Computed values

rev-vdW-DF2 predicts that the Y-Cu-Al compound YCu4Al8 [I4/mmm, no. 139] has a cell volume per atom of 15.4 Å³ per atom.

PBE+D3(BJ) gives tungsten molybdenum sulfide (WMoS4) [P-3m1, no. 164] ((0001) biaxial strain, ε = -1%) a cell volume per atom of 17.1 Å³ per atom.

DFT (LDA) gives Ge8Si7C [Cm] (at 2 GPa) a calculated VBM–CBM gap of 0.00 eV.

DFT (PBEsol) predicts that a 2D form of Ge2CO2 has a lattice constant a of 3.102 angstrom, a mean NN distance of 1.835 angstrom, a thickness d from the bottommost to the topmost atom of 4.166 angstrom, a minimum first-shell distance around C of 1.929 angstrom and a maximum first-shell bond length around carbon of 1.929 angstrom.

DFT (PBEsol) predicts that platinum palladium nickel germanide (PtPdNi2Ge4) [Pm, no. 6] ((001) biaxial strain, ε = +1.2%) has a lattice constant a of 5.607 angstrom, a cell length b of 3.565 angstrom, a cell length c of 5.889 angstrom, a theoretical density of 10.01 g/cm3, a mean NN distance of 2.402 angstrom and a minimum first-shell distance around Ge of 2.376 angstrom.

DFT (PBE) predicts that Li2HfWO6 [R3] (-3% uniaxial strain along [0001]) has an average transverse strain of 0.938 %.

TASK gives cubic perovskite caesium germanium chloride an effective mass of electrons of 0.19 m_e.

DFT (PBEsol) gives NiAs-type titanium monotelluride (remark: doubtful) an avg. Fermi velocity vF of 2.082 10⁵ m/s.

DFT (PBEsol) predicts that the Rh-Pt compound RhPt [R-3m, no. 166] ((10-10) biaxial strain, ε = -4.5%) has a lattice strain perpendicular to the (10-10) planes of 5.497 %.

r2SCAN+D3(BJ) gives MgHfSi2O7 [C2, no. 5] an effective mass of electrons of 0.73 m_e.

DFT (PBE) gives indium aluminum antimonide (InAl3Sb4) [Pmm2, no. 25] a lattice constant a of 4.482 angstrom, a cell length b of 8.956 angstrom, a cell length c of 6.309 angstrom, a theoretical density of 4.477 g/cm3, a mean NN distance of 2.716 angstrom and a minimum first-shell distance around In of 2.833 angstrom.

MACE-MPA-0+D3(BJ) (machine-learned potential) gives SiO2 [C2/c] (-4.5% uniaxial strain along [010], other dimensions held) an E(ε) − E(0) of 7.472 meV atom⁻¹ and a uniaxial stress (tension positive) of -3.768 GPa.

DFT (PBE) predicts that the Sc-Hf-Al compound ScHf3Al12 [P4mm, no. 99] (-3% uniaxial strain parallel to [001]) has an electronic density of states near the Fermi level (within about 0.4 eV) of 0.309 states/eV per atom, an E(ε) − E(0) of 8.871 meV atom⁻¹ and a uniaxial stress (tension positive) of -5.628 GPa.

SevenNet-l3i5 (machine-learned potential) gives alpha-LiAlO2 [R-3m] (-2.4% biaxial strain in the (0001) plane) a cell volume per atom of 8.0 Å³ per atom. Experimentally, unstrained LiAlO2 (P41212) has a volume of 10.52 Å³/atom (diffraction).

DFT (LDA) gives indium scandium nitride (In5Sc3N8) [P222, no. 16] a calculated VBM–CBM gap of 1.26 eV.

GW (G0W0@PBE) gives NaZnCO3F [P-6m2, no. 187] a calculated smallest valence-to-conduction band gap at the same k-point of 4.554 eV.

PBE+D3(BJ) gives SbNbS4 [I-4, no. 82] a formation energy from the elements of -0.46 eV per atom.

rev-vdW-DF2 predicts that a 2D form of Bi4SeS5 has a calculated VBM–CBM gap of 1.12 eV.

MACE-MPA-0 (machine-learned potential) predicts that hafnium tungsten titanium oxide (HfWTiO6) [Imm2, no. 44] has a lowest optical phonon frequency at Γ (imaginary shown as negative) of -65.66 1/cm.

rev-vdW-DF2 gives cesium silver yttrium fluoride (Cs2AgYF6) [Fm-3m, no. 225] (at the lattice parameters of Cs2NaYF6) (remark: doubtful) a directional harmonic mean hole mass ⟨1/mh*⟩⁻¹ of 2.061 m_e.

DFT (PBEsol) gives TiCo2Al2 [I4mm] an electronic density of states near the Fermi level (within about 0.2 eV) of 0.723 states/eV per atom.

hybrid DFT (HSE06) predicts that cubic gallium antimonide (at the lattice parameters of AlSb) has a calculated smallest valence-to-conduction band gap at the same k-point of 0.205 eV. Experiment gives unstrained GaSb (zincblende, F-43m) a band gap of 0.7 eV (300 K).

PET-OMat-S (machine-learned potential) predicts that yttrium scandium aluminum nitride (YScAlN3) [Imm2, no. 44] ((010) biaxial strain, ε = -3%) has a cell volume per atom of 11.3 Å³ per atom.

DFT (r2SCAN) predicts that Ag3Sb [Pmm2] (-1% uniaxial strain along [001]) has a cell volume per atom of 19.7 Å³ per atom. Measurements on unstrained Ag3Sb (Pmm2) find a volume of 18.69 Å³/atom (diffraction).